optB88-vdW gives In₄Sn₃PbTe₄ (Pm) (remark: doubtful: it includes the strain energy of another functional's geometry) an enthalpy of formation of -0.2 eV per atom.

HSE gives Ba₃Sr₃Zn₂CdGa₃ (Imm2) a calculated VBM–CBM gap of 0.0 eV.

rVV10 predicts that ScBi₂S₄ (R-3m) (remark: without LO-TO splitting) has an ω_max(Γ) of 286 cm^-1.

SevenNet-0 (machine-learned potential) predicts that Mn3NbFe2 (P4/mmm) (remark: doubtful: it relaxed to a cell whose proportions differ from the given one's by over 8%) has a V/N of 12 Å3/atom.

PET-OMat-S (machine-learned potential) gives Fe₆In₂N (P4/mmm) an enthalpy of formation of 0.1 eV per atom.

HSE gives tetragonal rutile tin(IV) oxide (-0.8% [110] uniaxial strain) a calculated minimum vertical band gap of 2.975 eV, an E_strain of 0.909 meV atom⁻¹ and a uniaxial stress (+ tensile, − compressive) of -2.991 GPa. When unstrained SnO2 (P42/mnm) is measured, the band gap is 3.6 eV (bulk).

r²SCAN gives A15 Ta₃Au (+1.2% [110] uniaxial strain) a V/N of 18 Å3/atom. Experiment gives unstrained Ta3Au (Pm-3n) a volume of 17.78 Å³/atom (diffraction).

GGA-PBEsol gives VSiC₂ (P3m1) (+1% [11-20] uniaxial strain) a near-Fermi-level density of states (DOS, window half-width ≈ 0.4 eV) of 0.383 states/eV per atom, an E_strain of 1.057 meV atom⁻¹ and a uniaxial stress (+ tensile, − compressive) of 3.042 GPa.